Simulation summary

With DFT-PBE, we obtain for Sc3In2AlN6 [C2/m] (-1.5% biaxial strain in the (001) plane) a lattice constant a of 13.62 Å, a b lattice parameter of 3.168 Å, a unit-cell edge length c of 6.420 Å, a ρ_calc of 5.824 g/cm3, a mean NN distance of 2.162 Å and a minimum distance from In to its nearest neighbors of 2.242 Å.
Calculations on zircon-type ScPO4 ([110] axis strained uniaxially by +0.75%) with DFT-PBE (remark: doubtful) yield an electron effective mass m* of 2.55 m₀.
Calculations on BaCd2Sb2 [P-3m1] with DFT-PBEsol yield a calculated E_gap of 0.00 eV.
With DFT-PBEsol, we obtain for rock-salt LaSb [Fm-3m, no. 225] a K0 of 57 GPa. In the lab, it shows a bulk modulus of 71.5 GPa (powder, high-pressure X-ray diffraction).
With DFT-r2SCAN, we obtain for rhombohedral CuInO2 [R3m, no. 160] a density of states within about 0.2 eV of the Fermi energy of 0.350 states/eV per atom and a mean Fermi velocity ⟨vF⟩ of 1.873 10⁵ m/s.
With PET-OMat-S (machine-learned potential), we obtain for Cd2STe [P3m1] (+3% biaxial strain in the (0001) plane, other dimensions held) (remark: without LO-TO splitting) a highest Γ-point phonon frequency of 227 cm⁻¹.
With DFT (LDA), we obtain for MoGeSi [I4mm] (-1% biaxial strain in the (001) plane) a density of states within about 0.2 eV of the Fermi energy of 0.147 states/eV per atom.
Calculations on SrPtSb [P-6m2] with DFT-PBEsol yield a ρ_calc of 8.577 g/cm3, a mean NN distance of 2.877 Å, a lattice constant a of 4.511 Å, a unit-cell edge length c of 4.444 Å and a mean distance between the strontium site and the 12 closest atoms of 3.423 Å. As measured, SrPtSb (P-6m2) has a = 4.504, c = 4.507 Å (ordered AlB2 type).
With DFT-PBE, we obtain for tetragonal Hf2GeTiO8 [P-4m2, no. 115] a ρ_calc of 7.734 g/cm3, a mean NN distance of 1.979 Å, a lattice constant a of 3.489 Å, a unit-cell edge length c of 10.68 Å and a mean distance between the germanium site and the 4 closest atoms of 1.952 Å.
With DFT-PBE, we obtain for orthorhombic FeSb2 [Pnnm, no. 58] a largest local magnetic moment (spin contribution) of 1.064 μ_B.
Calculations on cubic Ni [Im-3m, no. 229] with DFT-PBE yield a net magnetic moment μ of 0.55 Bohr magnetons per atom. Measurements on Ni (bcc, Im-3m) find a saturation moment per atom of 0.52 μB (film under 3.5 nm thick on GaAs(001)).
With DFT-r2SCAN, we obtain for tetragonal BaCaTi2O6 [P4/mmm, no. 123] (at 8 gigapascals) a lattice constant a of 3.880 Å, a unit-cell edge length c of 7.742 Å, a ρ_calc of 5.259 g/cm3, a mean NN distance of 2.080 Å, a minimum distance from Ca to its nearest neighbors of 2.666 Å and a largest Ca–ligand distance in the first coordination shell of 2.743 Å.
With DFT-HSE06, we obtain for cubic Ag2O [Pn-3m] (+0.8% biaxial strain in the (110) plane) a calculated min. direct gap of 1.200 eV. As measured, unstrained Ag2O (Pn-3m) has a band gap of 1.2 eV.
Calculations on rhombohedral InGaAl2S6 [R3, no. 146] with HSE06@PBE yield a calculated min. direct gap of 2.281 eV.
Calculations on trigonal Ga5Al3Sb3As5 [P3m1, no. 156] with PBE+D3(BJ) (remark: doubtful: it includes the strain energy of another functional's geometry) yield an enthalpy of formation of -0.21 eV per atom.
With DFT (LDA), we obtain for S [P3121] an average volume per atom of 21.3 A^3/atom. When S (Fddd) is measured, the volume is 25.76 Å³/atom (298 K, diffraction).
With DFT-PBE, we obtain for TiSiO4 [I-4] (on the lattice of SnSiO4) (remark: without LO-TO splitting) a highest Γ-point phonon frequency of 1019 cm⁻¹.
With DFT-r2SCAN, we obtain for Nb3V3As2 [R32] (-0.8% uniaxial strain along [11-20]) (remark: doubtful) a density of states within about 0.2 eV of the Fermi energy of 0.494 states/eV per atom.
Calculations on eta2-AlCu [C2/m] (started as P-1) with EAM (force field) yield an average volume per atom of 13.4 A^3/atom. In the lab, AlCu (C2/m) shows a volume of 14.03 Å³/atom (diffraction).
With optB88-vdW, we obtain for Sr2HfTiO6 [I4/m] (remark: doubtful: it includes the strain energy of another functional's geometry) an enthalpy of formation of -3.62 eV per atom.
Calculations on Ba2FeAlO5 [Imma] with PBE+U yield a net magnetic moment μ of 0.00 Bohr magnetons per atom.
With PBE+D3(BJ), we obtain for monoclinic Ga8Se5S3 [Pm, no. 6] an enthalpy of formation of -0.62 eV per atom.
Calculations on an isolated sheet of HfZrS4 (+2% in-plane uniaxial strain perpendicular to the shortest lattice vector) with DFT-PBE yield an E_vac − E_VBM of 6.43 eV.
With DFT-r2SCAN, we obtain for MoNbN [P3m1] (on the lattice of TaNbN) a density of states within about 0.2 eV of the Fermi energy of 0.649 states/eV per atom and a mean Fermi velocity ⟨vF⟩ of 5.465 10⁵ m/s.